compound & space group & functional & result & experimental value \\
\hline
Ba3 O6 Y2 & I4/mmm & DD-r²SCANH with spin-orbit coupling & calculated band gap 4.97 eV & - \\
BiInS3 & Pnma & r²SCAN+rVV10 & volume 24.8 Å³/atom & - \\
Ti9O & C2/m & PBE & density 4.70 g/cm³; energy above competing phases 14 meV/atom; cohesive energy 5.63 eV/atom; states at Fermi level 0.77 per eV per atom & - \\
copper(I) thiocyanate (CuSCN) & P6$_{3}$mc & r2SCAN & bulk modulus 53 GPa & - \\
Ir1 Li1 Sn1 Zr1 & F$\bar{4}$3m & r2SCAN & volume 17.6 Å³/atom & - \\
Cu1 Hg1 I1 Se1 & Pmma & HSE06+D3 & magnetic moment 0.00 μB/atom & - \\
Tl5InTe4 & P-1 & r²SCAN+rVV10 & density 7.86 g/cm³; cohesive energy 2.78 eV/atom & - \\
rock salt calcium telluride & - & PBE & volume 32.7 Å³/atom & volume 31.93 Å³/atom (diffraction) \\
Cu1 P2 Ru1 Ti2 & P$\bar{4}$m2 & r²SCAN+rVV10 & calculated band gap 0.00 eV & - \\
cubic lead scandium tantalate & Fm$\bar{3}$m & HSE06 & calculated least direct gap 3.65 eV; density 9.13 g/cm³; energy above competing phases 51 meV/atom & - \\
Cl7 Cu2 Rb3 & Ccce & HSE06 & volume 28.3 Å³/atom & volume 26.95 Å³/atom (diffraction) \\
Cd1 Li4 N4 W1 & I$\bar{4}$2m & r²SCAN+rVV10 & calculated band gap 1.87 eV & - \\
B1 Co1 O3 & C2/c & r2SCAN & volume 7.4 Å³/atom & - \\
hexagonal TlNiF3 & P63/mmc & r2SCAN & formation energy -2.14 eV/atom & - \\
Cr2SeSBr & Pnma & r2SCAN & calculated least direct gap 1.03 eV & - \\
cobalt chromate (CoCrO$_{4}$) & Cmmm & r²SCAN+U & density 5.39 g/cm³; energy above competing phases 105 meV/atom; states at Fermi level 0.19 per eV per atom & CoCrO4 (phase not stated): density 4 g/cm³ (298 K) \\
yavapaiite-type BaZr(PO$_{4}$)$_{2}$ & - & HSE06 & calculated band gap 6.16 eV & - \\
Co1 Cu1 F6 & I4/m & r²SCAN+U & formation energy -1.89 eV/atom & - \\
F4 Mo1 Na1 & I4$_{1}$md & r2SCAN & largest altermagnetic splitting 0.07 eV; mean altermagnetic splitting 0.017 eV; lead of the best altermagnetic order over the best other 7.1 meV per magnetic atom & - \\
CsCu2I2Br & Cmcm & HSE06 & calculated least direct gap 3.18 eV & - \\
Cs2 F2 O2 Pb1 & I4/mmm & r²SCAN+rVV10 & magnetic moment 0.00 μB/atom & - \\
K4 O4 Rh1 & I4/m & r2SCAN & largest atomic moment 1.34 μB; magnetisation 0.00 T; lead of parallel spins over the best other order -7 meV per magnetic atom & - \\
LiBC & P-6m2 & r2SCAN & formation energy -0.43 eV/atom & - \\
Cs1 F7 Ti2 & P4/mmm & r²SCAN+U & density 3.58 g/cm³; energy above competing phases 12 meV/atom & - \\
Fe4O5 & C2/m & r²SCAN+U & formation energy -1.55 eV/atom & - \\
As2S3 & C2 & r²SCAN+D4 & density 3.34 g/cm³; energy above competing phases 9 meV/atom & As2S3 (auripigment (orpiment), P21/c): density 3.49 g/cm³ \\
Au1 Br3 Rb1 & C2/m & r²SCAN+rVV10 & volume 32.4 Å³/atom & volume 33.93 Å³/atom (diffraction) \\
manganese sulfide (MnS) & P$\bar{3}$m1 & r²SCAN+rVV10 & volume 20.0 Å³/atom & MnS (F-43m): volume 21.95 Å³/atom (diffraction) \\
L11 CoPt & R$\bar{3}$m & PBE & volume 13.6 Å³/atom & CoPt (P4/mmm): volume 13.34 Å³/atom (diffraction) \\
silver diphosphide (AgP$_{2}$) & P2$_{1}$/c & PBE & density 4.87 g/cm³; energy above competing phases 12 meV/atom; cohesive energy 3.20 eV/atom & density 5.01 g/cm³ \\
KNiCuP2 & P4/nmm & r2SCAN & magnetic moment 0.00 μB/atom & - \\
Cu4 K4 S5 & Cmmm & r2SCAN & calculated band gap 0.00 eV & - \\